Benchmark for C4H3BF2LiNO4 (Pnma)

Volume: calculated: r²SCAN+rVV10 10.92 Å³/atom | measured: 11.53 Å³/atom (110 K, diffraction)